{"compound": "CdCu3SnSiO8", "space_group": "R3m", "system": "-3% biaxial strain in the (0001) plane", "method": "PBEsol", "remark": "doubtful: the gap is so narrow that the bands may be inverted", "hole effective mass (harmonic mean over directions) [m_0]": 1.853}
{"compound": "AgNbO3 (silver metaniobate)", "space_group": "No. 15", "method": "PBE", "mean atomic volume [Å³ per atom]": 17, "expt.": "AgNbO3 (Pbcm): volume = 12.15 Å³/atom (292 K, diffraction)"}
{"compound": "SrZrSi2", "space_group": "No. 38", "method": "PBEsol", "formation enthalpy [eV per atom]": -0.5}
{"compound": "GeSi3O8", "space_group": "No. 65", "system": "biaxially strained by +1.6% in the (001) plane", "method": "PBE", "hole effective mass (harmonic mean over directions) [m_0]": 1.385}
{"compound": "PbCl2", "system": "sheet", "method": "PBE", "ionization energy [eV]": 7.4}
{"compound": "Mo3Fe3Ga2C2", "space_group": "No. 115", "method": "MACE-MPA-0 (machine-learned potential)", "formation enthalpy [eV per atom]": 0.0}
{"compound": "Sr3MgNb2O9 (strontium magnesium niobate)", "space_group": "No. 164", "system": "+1% [11-20] uniaxial strain", "method": "WC", "calculated lowest direct bandgap [eV]": 2.841}
{"compound": "GeSi5", "space_group": "No. 156", "system": "P = 4 GPa", "method": "GW (G0W0 from PBE)", "calculated E_g [eV]": 0.9}
{"compound": "LaPb2TaO6", "space_group": "C2/m", "system": "-2.4% biaxial strain in the (001) plane", "method": "r²SCAN", "remark": "doubtful", "hole effective mass (harmonic mean over directions) [m_0]": 0.893, "strain energy [meV/atom]": 9.814}
{"compound": "L12 NbZn3", "method": "r²SCAN", "C44 [GPa]": 98.64, "isotropic Poisson ratio (VRH)": 0.253, "longitudinal wave velocity of the polycrystalline aggregate [km s⁻¹]": 5.494, "transverse wave speed c_T in a polycrystalline solid [km s⁻¹]": 3.157, "θ_D from elastic constants [K]": 424.8}
{"compound": "Cr4PbO8", "space_group": "No. 166", "method": "r²SCAN", "total magnetic moment per atom [μ_B/atom]": 0.8}
{"compound": "Sn3Si3C4Ge2", "space_group": "P3m1", "method": "PBE", "unit-cell edge length a [Å]": 3.351, "unit-cell parameter c [Å]": 20.67, "density ρ [g/cm³]": 5.236, "⟨d_NN⟩ [Å]": 2.151, "shortest bond length from Sn to its first coordination sphere [Å]": 2.117, "longest center-to-vertex distance in the Sn coordination polyhedron [Å]": 3.351}